Computed values

| compound | space group | case | method | result | experimental value |
|---|---|---|---|---|---|
| strontium orthostannate | #138 | +1.2% biaxial strain in the (001) plane | DFT-r2SCAN | a-axis lattice constant 5.850 Å; unit cell dimension c 12.42 Å; crystal density 5.595 g/cc; average nearest-neighbor distance 2.163 Å; shortest center-to-vertex distance in the O coordination polyhedron 2.050 Å; maximum distance from O to its first-shell neighbors 2.094 Å | - |
| CdZrN2 | #141 | - | DFT-HSE06 | a-axis lattice constant 4.543 Å; unit cell dimension c 9.989 Å; crystal density 7.464 g/cc; average nearest-neighbor distance 2.225 Å; shortest center-to-vertex distance in the N coordination polyhedron 2.204 Å; maximum distance from N to its first-shell neighbors 2.290 Å | - |
| FeCo4Ni4 | #139 | - | DFT-PBEsol | a-axis lattice constant 7.366 Å; unit cell dimension c 3.471 Å; crystal density 9.281 g/cc; average nearest-neighbor distance 2.442 Å | - |
| Mg3Sn3Se2Te4 | C2/m | - | DFT-HSE06 | a-axis lattice constant 18.59 Å; unit-cell parameter b 4.277 Å; unit cell dimension c 8.633 Å; crystal density 5.468 g/cc; average nearest-neighbor distance 2.908 Å; ∠(a, c) of the conventional cell 103.8 degrees | - |
| GdHgGa | #194 | +1% uniaxial strain along [1-100] | DFT-PBEsol | a-axis lattice constant 4.645 Å; unit cell dimension c 7.100 Å; crystal density 10.77 g/cc; average nearest-neighbor distance 2.846 Å; shortest center-to-vertex distance in the Ga coordination polyhedron 2.668 Å; maximum distance from Ga to its first-shell neighbors 2.685 Å | - |
| POI3 | #31 | +0.5% uniaxial strain along [001] | HSE06+D3 | a-axis lattice constant 11.79 Å; unit-cell parameter b 6.140 Å; unit cell dimension c 5.678 Å; crystal density 3.457 g/cc; average nearest-neighbor distance 2.036 Å; mean lateral strain ε_lat -0.044 % | - |
| V6Ni3Pt | Amm2 | at 12 GPa | DFT-r2SCAN | a-axis lattice constant 3.579 Å; unit cell dimension c 19.06 Å; crystal density 9.438 g/cc; average nearest-neighbor distance 2.498 Å; shortest center-to-vertex distance in the Pt coordination polyhedron 2.500 Å; maximum distance from Pt to its first-shell neighbors 2.642 Å | - |
| Fe4CoAl2 | R-3m | - | DFT-PBEsol | a-axis lattice constant 3.962 Å; unit cell dimension c 17.31 Å; crystal density 7.118 g/cc; average nearest-neighbor distance 2.391 Å; shortest center-to-vertex distance in the Al coordination polyhedron 2.436 Å; maximum distance from Al to its first-shell neighbors 2.835 Å | - |
| β-acetonitrile (C2H3N) | #36 | at 2 GPa | HSE06+D3 | a-axis lattice constant 5.676 Å; unit-cell parameter b 5.011 Å; unit cell dimension c 7.420 Å; crystal density 1.292 g/cc; average nearest-neighbor distance 1.111 Å; shortest center-to-vertex distance in the N coordination polyhedron 1.154 Å | C2H3N (Cmc21): a = 6.187, b = 5.282, c = 7.887 Å (206 K, diffraction, on the paper's own axes) |
| SnPt2S2Se4 | #156 | -1.2% uniaxial strain along [1-100] | r²SCAN+D3(BJ) | a-axis lattice constant 3.670 Å; unit cell dimension c 16.68 Å; crystal density 7.530 g/cc; average nearest-neighbor distance 2.515 Å; shortest center-to-vertex distance in the Sn coordination polyhedron 2.574 Å; maximum distance from Sn to its first-shell neighbors 2.674 Å | - |
| Pb2RuTaO6 | P4/mmm | +1% biaxial strain in the (110) plane | DFT-r2SCAN | a-axis lattice constant 4.023 Å; unit cell dimension c 8.102 Å; crystal density 10.04 g/cc; average nearest-neighbor distance 2.134 Å; shortest center-to-vertex distance in the Pb coordination polyhedron 2.676 Å; maximum distance from Pb to its first-shell neighbors 3.045 Å | - |
| Cu4AlInS6 | #8 | +2% uniaxial strain along [001] | DFT-r2SCAN | a-axis lattice constant 6.535 Å; unit-cell parameter b 11.26 Å; unit cell dimension c 6.656 Å; crystal density 4.269 g/cc; average nearest-neighbor distance 2.282 Å; shortest center-to-vertex distance in the Cu coordination polyhedron 2.252 Å | - |